Fe$_3$Ni$_2$ (space group P4/mmm, no. 123), (001) in-plane biaxial strain of -1.2%
functional: PBE
N(E) within ~0.2 eV of E$_F$: 0.678 states/eV per atom
spin polarization P close to the Fermi level: -27.47 %
largest local magnetic moment (spin contribution): 2.584 Bohr magnetons
E(ε) − E(0): 2.155 meV per atom
direction-averaged in-plane stress σ$_{ip}$ (positive for tension): -2.541 GPa
lab value: unstrained Fe0.6Ni0.4 (alloy, Fm-3m): ordered moment 2.44 μB (polycrystal, for Fe, 298 K, disordered, neutron scattering)

MgCd4Se2Te3 (space group I-4m2), +1.5% uniaxial strain along [110], other dimensions held
functional: PBEsol
effective mass of electrons: 0.07 m_0

Ge$_7$Si$_5$Sn$_2$ (space group Imm2, no. 44), ordered Imm2 structure with 43% unlike-atom pairs
functional: GFN1-xTB (tight binding)
mean atomic volume: 24 Å^3/atom

ordered KCl$_{0.6}$Br$_{0.4}$ (space group R-3m, no. 166), under +1.2% shear between [0001] and [11-20]
functional: WC
theoretical direct band gap: 4.743 eV

T′-La$_2$O$_4$Pd (space group I4/mmm, no. 139), P = 2 GPa
functional: r²SCAN
remark: doubtful
N(E) within ~0.2 eV of E$_F$: 0.261 states/eV per atom

AlAsPTl (space group Pmm2, no. 25)
functional: PBEsol
mean atomic volume: 25 Å^3/atom

NbO$_5$Ta (space group P2$_1$/m, no. 11)
functional: PET-OMAD-S (machine-learned potential)
mean atomic volume: 14 Å^3/atom

ordered In$_{0.625}$Ga$_{0.375}$Te (space group C2, no. 5), under +0.75% shear between [100] and [010]
functional: r²SCAN
E(ε) − E(0): 0.084 meV per atom
shearing stress (τ): 0.115 GPa

4H-germanium (space group P6$_3$/mmc, no. 194), (0001) in-plane biaxial strain of +0.75%
functional: GFN1-xTB (tight binding)
mean atomic volume: 25 Å^3/atom
lab value: unstrained Ge (Fd-3m): volume 22.64 Å³/atom (298 K, diffraction)

ordered SnS$_{1.25}$Te$_{0.75}$ (space group Cm, no. 8)
functional: PBE+D3(BJ)
enthalpy of formation: -0.3 eV atom⁻¹

rhombohedral bismuth selenide (space group R-3m, no. 166)
functional: PBE+D3(BJ)
unit-cell parameter a: 4.148 Å
unit-cell edge length c: 28.36 Å
ρ$_{calc}$: 7.721 g cm⁻³
nearest-neighbor distance averaged over all atoms: 2.906 Å
lab value: a = 4.14, c = 28.7 Å (tetradymite, 298 K), density 7.7 g/cm³ (293 K)

C$_8$CoMnTa$_6$ (space group C2/m, no. 12)
functional: MACE-MPA-0 (machine-learned potential)
bulk modulus K: 344 GPa

Si2GeC (space group Cm), +1% uniaxial strain along [010]
functional: MACE-MPA-0 (machine-learned potential)
remark: doubtful: it relaxed to a cell whose proportions differ from the given one's by over 8%
mean atomic volume: 15 Å^3/atom

AgF$_2$HLi$_2$ (space group P-3m1, no. 164), (0001) in-plane biaxial strain of -2.25%
functional: PBE+D3(BJ)
mean atomic volume: 10 Å^3/atom

RuFe2Pd (space group P4/mmm), +0.75% biaxial strain in the (100) plane
functional: PBEsol
remark: not the ground state
unit-cell edge length c: 5.928 Å
ρ$_{calc}$: 10.17 g cm⁻³
nearest-neighbor distance averaged over all atoms: 2.546 Å
shortest bond length from Fe to its first coordination sphere: 2.523 Å
longest Fe–X distance (X = first-shell neighbor): 3.120 Å
strain along the (100) plane normal: -1.287 %

ordered Sr$_{0.5}$Ca$_{0.5}$AlO$_3$ (space group P4/mmm, no. 123), P = 6 GPa
functional: PBE
unit-cell parameter a: 5.306 Å
unit-cell edge length c: 3.744 Å
ρ$_{calc}$: 4.374 g cm⁻³
nearest-neighbor distance averaged over all atoms: 2.028 Å
shortest bond length from Ca to its first coordination sphere: 2.630 Å
longest Ca–X distance (X = first-shell neighbor): 2.653 Å

Ir$_3$Mn$_4$RhSi$_4$ (space group Pm, no. 6)
functional: PBE
shortest bond length from Ir to its first coordination sphere: 2.351 Å
longest Ir–X distance (X = first-shell neighbor): 2.439 Å

TlBPAs (space group R3m)
functional: PBE
remark: doubtful: it includes the strain energy of another functional's geometry
enthalpy of formation: 0.4 eV atom⁻¹

SrBiNO2 (space group I4/mcm)
functional: LDA
enthalpy of formation: -1.4 eV atom⁻¹

Pb$_3$SeSnTe$_3$ (space group P4/mmm, no. 123), -1% uniaxial deformation along [110]
functional: LDA
mean atomic volume: 30 Å^3/atom

MoReSe$_4$ (space group P-6m2, no. 187), P = 6 GPa
functional: rev-vdW-DF2
N(E) within ~0.2 eV of E$_F$: 0.528 states/eV per atom

tantalum pentoxide (space group Cmmm, no. 65), optimized from a Cmmm geometry
functional: LDA
remark: doubtful
static ε$_r$: 105
lab value: Ta2O5 (phase not stated): static permittivity 27 (293 K)

VAsCl (space group Amm2), -3% biaxial strain in the (100) plane
functional: vdW-DF
N(E) within ~0.4 eV of E$_F$: 0.580 states/eV per atom
spin polarization P close to the Fermi level: 6.99 %

MoReSe$_8$W$_2$ (space group Pmm2, no. 25)
functional: r2SCAN+rVV10
N(E) within ~0.4 eV of E$_F$: 0.221 states/eV per atom

CoZnCrO4 (space group Imma)
functional: r²SCAN
largest local magnetic moment (spin contribution): 2.850 Bohr magnetons

ordered AlTe$_{0.25}$Se$_{0.5}$S$_{0.25}$ (space group P3m1, no. 156)
functional: SevenNet-l3i5+D3(BJ) (machine-learned potential)
bulk modulus K: 32 GPa

γ-Si3N4 (space group Fd-3m)
functional: PBE+D4
effective mass of electrons: 0.39 m_0
lab value: Si3N4 (amorphous): electron mass 0.5 m_e (film, approximate value)

Li2PbHfSe4 (space group Pmm2)
functional: PBE
hole eff. mass (directional harmonic avg.): 0.471 m_0

phenacite-type germanium nitride, initial structure: P63/m
functional: PBEsol
static ε$_r$: 10
lab value: Ge3N4 (phase not stated): static permittivity 6.5 (film)

indium antimonide-I, -0.5% uniaxial deformation along [001]
functional: PBE
mean atomic volume: 36 Å^3/atom
lab value: unstrained InSb (F-43m): volume 34.12 Å³/atom (diffraction)

cubic tungsten trioxide, (001) in-plane biaxial strain of +2%
functional: PBE
ρ$_{calc}$: 6.583 g cm⁻³
nearest-neighbor distance averaged over all atoms: 1.934 Å
shortest bond length from W to its first coordination sphere: 1.912 Å
longest W–X distance (X = first-shell neighbor): 1.955 Å
strain along the (001) plane normal: -0.275 %
lab value: unstrained WO3 (P21/c): density 7.13 g/cm³

paraelectric lithium niobate
functional: PBE
remark: doubtful: it includes the strain energy of another functional's geometry
total-energy difference E − E_C2/m: -6.89 meV per atom